Computed values

Within PBEsol, In$_4$P$_2$AsSb (P$\bar{4}$m2) (remark: without LO-TO splitting) is found to have a highest phonon wavenumber at q = 0 (without LO–TO splitting) of 302 cm-1. Within MACE-MPA-0 (machine-learned potential), TaNb3P4 (Pmm2) (remark: without LO-TO splitting) is found to have a highest phonon wavenumber at q = 0 (without LO–TO splitting) of 294 cm-1. Within r²SCAN, GeHf$_5$N$_8$ (I$\bar{4}$) (remark: without LO-TO splitting) is found to have a highest phonon wavenumber at q = 0 (without LO–TO splitting) of 802 cm-1. Within SevenNet-0 (machine-learned potential), Ni$_2$NBr (P$\bar{6}$m2) (remark: without LO-TO splitting) is found to have a highest phonon wavenumber at q = 0 (without LO–TO splitting) of 351 cm-1. Within PET-OMAD-S (machine-learned potential), AuBi4 (Ccce) (remark: without LO-TO splitting) is found to have a highest phonon wavenumber at q = 0 (without LO–TO splitting) of 93 cm-1. Within LDA, zinc-blende tantalum monocarbide (remark: without LO-TO splitting) is found to have a highest phonon wavenumber at q = 0 (without LO–TO splitting) of 656 cm-1. A sheet of SrPbPCl was studied in PBEsol (remark: without LO-TO splitting), where its highest phonon wavenumber at q = 0 (without LO–TO splitting) equals 282 cm-1. Hg$_2$STe (P4/mmm) was studied in CHGNet 0.3.0 (machine-learned potential) (remark: doubtful: it relaxed to a cell whose proportions differ from the given one's by over 8%; without LO-TO splitting), where its highest phonon wavenumber at q = 0 (without LO–TO splitting) equals 197 cm-1. Mo$_2$TaGeSi$_5$ (Cm) was studied in MACE-MPA-0 (machine-learned potential) (remark: without LO-TO splitting), where its highest phonon wavenumber at q = 0 (without LO–TO splitting) equals 381 cm-1. Within PET-OMat-S (machine-learned potential), rock-salt yttrium mononitride (Fm$\bar{3}$m) (remark: without LO-TO splitting) is found to have a highest phonon wavenumber at q = 0 (without LO–TO splitting) of 168 cm-1. Ge$_2$Si (I$\bar{4}$m2) (under biaxial strain of +1% in the (110) plane) was studied in r²SCAN (remark: without LO-TO splitting), where its highest phonon wavenumber at q = 0 (without LO–TO splitting) equals 402 cm-1. CdPbSTe (Pmmn) was studied in PET-OMAD-S (machine-learned potential) (remark: without LO-TO splitting), where its highest phonon wavenumber at q = 0 (without LO–TO splitting) equals 167 cm-1. Within PBEsol, CuAu-ordered InGaSb2 (P-4m2) (remark: without LO-TO splitting) is found to have a highest phonon wavenumber at q = 0 (without LO–TO splitting) of 200 cm-1. Within PBE, calcium ruthenium trioxide (CaRuO$_3$) (I4/mcm) (remark: doubtful; without LO-TO splitting) is found to have a highest phonon wavenumber at q = 0 (without LO–TO splitting) of 770 cm-1. Within PET-MAD-S 1.6 (machine-learned potential), Pb$_2$LiRbCl$_6$ (P4/mmm) (remark: without LO-TO splitting) is found to have a highest phonon wavenumber at q = 0 (without LO–TO splitting) of 262 cm-1. AlAg$_2$Co (P3m1) was studied in EAM (force field) (remark: without LO-TO splitting), where its highest phonon wavenumber at q = 0 (without LO–TO splitting) equals 274 cm-1. Within MACE-MPA-0+D3(BJ) (machine-learned potential), CaMg2PBi (P3m1) (remark: without LO-TO splitting) is found to have a highest phonon wavenumber at q = 0 (without LO–TO splitting) of 304 cm-1. Within PBE, Ba$_2$PCl (R$\bar{3}$m) (under uniaxial strain of +3% in the [1$\bar{1}$00] direction) (remark: without LO-TO splitting) is found to have a highest phonon wavenumber at q = 0 (without LO–TO splitting) of 217 cm-1. Ru$_2$TaTi (Fm$\bar{3}$m) (under 3 GPa) was studied in SevenNet-0 (machine-learned potential) (remark: without LO-TO splitting), where its highest phonon wavenumber at q = 0 (without LO–TO splitting) equals 174 cm-1. Within MACE-MPA-0 (machine-learned potential), FeBC (P-6m2) (remark: without LO-TO splitting) is found to have a highest phonon wavenumber at q = 0 (without LO–TO splitting) of 780 cm-1. Ga4SeS3 (P3m1) (+0.5% biaxial strain in the (0001) plane) was studied in PET-OMat-S+D3(BJ) (machine-learned potential) (remark: without LO-TO splitting), where its highest phonon wavenumber at q = 0 (without LO–TO splitting) equals 343 cm-1. NbMoSe$_4$ (Cmmm) was studied in SevenNet-l3i5 (machine-learned potential) (remark: without LO-TO splitting), where its highest phonon wavenumber at q = 0 (without LO–TO splitting) equals 260 cm-1. 1H-CaAlSi (P-6m2) (+1% biaxial strain in the (0001) plane) was studied in MACE-MPA-0 (machine-learned potential) (remark: without LO-TO splitting), where its highest phonon wavenumber at q = 0 (without LO–TO splitting) equals 411 cm-1. Measurements on LuN (Fm-3m) find a highest zone-centre phonon of 273 cm⁻¹ (film, far-infrared FTIR). NaCl-type lutetium mononitride (under biaxial strain of +0.8% in the (001) plane) was studied in PBEsol (remark: without LO-TO splitting), where its highest phonon wavenumber at q = 0 (without LO–TO splitting) equals 245 cm-1.